DFT results

formula	symmetry	case	method	remark	result	measured
Ga4PAs3	#38	-	GFN1-xTB (tight binding)	-	volume 23.6 Å³ per atom	-
La4Y2O9	#12	at 15 GPa	LDA (VWN)	doubtful	hole mass (harmonic mean over directions) 1.533 m_e	-
Cu4Ag2GaSn	#38	-1% biaxial strain in the (010) plane	MACE-MPA-0 (machine-learned potential)	-	energy relative to the unstrained cell 0.455 meV/atom; mean in-plane stress, positive in tension -0.487 GPa	-
Ni4Si3Ge	#6	-	PBE	-	lattice constant a 5.256 Å; lattice constant b 3.372 Å; lattice constant c 5.695 Å; density 6.444 g/cm³; mean distance to the nearest neighbour 2.304 Å; β of the conventional cell 90.04 °	-
MnP-type PdSi	Pnma	+4.5% biaxial strain in the (010) plane	PBEsol	-	volume 14.7 Å³ per atom	unstrained PdSi (Pnma): volume = 14.51 Å³/atom (diffraction)
Ga3AlPAs3	#38	-	PBE	-	lattice constant a 4.022 Å; lattice constant b 8.039 Å; lattice constant c 11.36 Å; density 4.449 g/cm³; mean distance to the nearest neighbour 2.437 Å; shortest distance from Al to its first shell of neighbours 2.456 Å	-
In4Al3GaS12	R3	-	SevenNet-l3i5 (machine-learned potential)	-	shear modulus (Hill average) 23.61 GPa; Young's modulus (Hill average) 64.41 GPa; elastic constant C11 131.5 GPa; elastic constant C12 75.85 GPa; elastic constant C13 46.89 GPa; elastic constant C33 116.1 GPa	-
ReMoO6	P2/m	-	r²SCAN	-	volume 14.7 Å³ per atom	-
VMoTe4	#187	-	rev-vdW-DF2	-	density of states within about 0.2 eV of the Fermi level 0.301 states/eV per atom; spin polarisation near the Fermi level -24.81 %; largest spin moment on one atom 0.854 μB	-
Cs2ZrF4I2	P4/mmm	-	vdW-DF-C09	doubtful: it includes the strain energy of another functional's geometry	formation energy -2.64 eV per atom	-
Ta3Si3C4Ge2	#156	at 20 GPa	PBE	-	volume 13.1 Å³ per atom	-
HfZrS2Se2	-	two-dimensional crystal, +1% biaxial strain in its plane	HSE03	-	ionization energy 6.31 eV	-
FeBi2Se4	-	two-dimensional crystal, +3% biaxial strain in its plane	MS2	-	work function 5.19 eV	-
TlCrS2	#160	-	r²SCAN	-	magnetic moment 0.73 μB per atom	TlCrS2 (phase not stated): saturation moment per atom = 0.497 μB (powder, 3 K)
Hf2CSi	R-3m	at 4 GPa	PBE	-	lattice constant a 3.271 Å; lattice constant c 19.76 Å; density 10.80 g/cm³; mean distance to the nearest neighbour 2.397 Å; shortest distance from Hf to its first shell of neighbours 2.272 Å; longest distance from Hf to its first shell of neighbours 2.272 Å	-
Ge4Si	#74	-1% biaxial strain in the (010) plane	SevenNet-l3i5 (machine-learned potential)	-	energy relative to the unstrained cell 1.799 meV/atom; mean in-plane stress, positive in tension -1.261 GPa	-